Simulation summary

According to PET-OMat-S (machine-learned potential), Ti3HfAl2C2 [P3m1] has a lowest q = 0 optical phonon frequency ν_opt (minus sign if imaginary) of 74.84 cm^-1.
At the SevenNet-l3i5 (machine-learned potential) level, BaAg2Cl8 [I422] shows a ΔE_f of -0.85 eV per atom.
According to AM05, In2Al5As5Sb2 [R3m] has a theoretical direct gap E_g,dir of 0.408 eV.
At the MACE-MPA-0 (machine-learned potential) level, LiSc2AuO2Te2 [P-4m2] shows an elastic stiffness constant C44 of 5.01 GPa, a ν_H of 0.377, a polycrystalline longitudinal sound velocity of 3.715 km/s, a shear sound speed (polycrystalline) of 1.649 km/s and a Θ_D (elastic) of 210.6 K.
According to BEEF-vdW, TiNiIn5 [P4/mmm] has a ΔE_f of 0.00 eV per atom.
According to DFT-r2SCAN, SrPbHf2O6 [Imm2] has a lowest q = 0 optical phonon frequency ν_opt (minus sign if imaginary) of 34.95 cm^-1, an ε_∞ (isotropic average) of 4.899 and an isotropically averaged refractive index n(λ → ∞) of 2.213.
According to DFT-r2SCAN, SrSnO3 [Imma] (+0.75% shear strain between [010] and [100]) has a lowest q = 0 optical phonon frequency ν_opt (minus sign if imaginary) of 70.68 cm^-1, an ε_∞ (isotropic average) of 3.968 and an isotropically averaged refractive index n(λ → ∞) of 1.992.
At the DFT-r2SCAN level, Hf2ZnGa [P4/mmm] (remark: doubtful: two programs disagree under PBEsol) shows a ρ_calc of 11.45 g/cm3.
At the PET-OMAD-S (machine-learned potential) level, Au2Ag2SnSb [R3m] shows a lowest q = 0 optical phonon frequency ν_opt (minus sign if imaginary) of 32.00 cm^-1.
At the r2SCAN+SOC level, Pd2CuZn [P-1] shows a density of states N(E) averaged over approximately E_F ± 0.4 eV of 0.411 states/eV per atom.
At the DFT-r2SCAN level, CaO2 [C2/c] (-4.5% biaxial strain in the (001) plane) shows a longest Ca bond length in the first coordination shell of 2.383 angstrom and a strain perpendicular to the (001) plane of 3.296 %.
At the DFT-HSE06 level, Ca3SbBrCl2 [P4/mmm] shows a theoretical VBM–CBM gap of 2.58 eV.
At the DFT-r2SCAN level, KLu2FeS6 [R-3] shows a net spin moment of 0.29 Bohr magnetons per atom.
At the DFT-PBEsol level, W4Al3 [I4/mmm] shows a resistivity ρ at 300 K of 73.0 uOhm cm.
At the HISS level, Zr4CN [I-4m2] shows a density of states N(E) averaged over approximately E_F ± 0.2 eV of 0.319 states/eV per atom.
At the DFT-PBEsol level, SbGa3NAs3 [Pm] (remark: without LO-TO splitting) shows an ω_max(Γ) of 559 cm^-1.
At the MACE-MPA-0 (machine-learned potential) level, Sr4Ga6O12Te [I-43m] (remark: without LO-TO splitting) shows an ω_max(Γ) of 745 cm^-1.
According to DFT-PBEsol, Al4PAsSb2 [R3m] (+2.4% shear strain between [1-100] and [11-20]) (remark: without LO-TO splitting) has an ω_max(Γ) of 415 cm^-1.
At the DFT-PBEsol level, LaNiGe2Sn [I4mm] shows a density of states N(E) averaged over approximately E_F ± 0.2 eV of 0.276 states/eV per atom, a G_VRH of 37.06 GPa, a VRH Young's modulus of 98.14 GPa, an elastic stiffness constant C11 of 136.3 GPa, an elastic stiffness constant C12 of 87.64 GPa and an elastic stiffness constant C13 of 60.72 GPa.
At the DFT-r2SCAN level, Hf2Si [I4/mcm] (+1.2% biaxial strain in the (001) plane) shows a strain perpendicular to the (001) plane of -0.598 %.
According to rev-vdW-DF2+SOC, PtCoNi2Si2 [P4mm] (on the lattice of PtPdNi2Si2) has a net spin moment of 0.04 Bohr magnetons per atom.
At the rSCAN level, ZrTiPd [P4/nmm] (+1.6% biaxial strain in the (001) plane) shows a density of states N(E) averaged over approximately E_F ± 0.2 eV of 0.726 states/eV per atom.
In the lab, AgIn2 (I4/mcm) shows a volume of 22.17 Å³/atom (diffraction). According to DFT-r2SCAN, AgIn2 [P63/mmc] has a mean atomic volume of 22.5 A^3/atom.
According to vdW-DF3-opt2, B2 RuAl (+0.75% biaxial strain in the (110) plane) (remark: without LO-TO splitting) has an ω_max(Γ) of 316 cm^-1.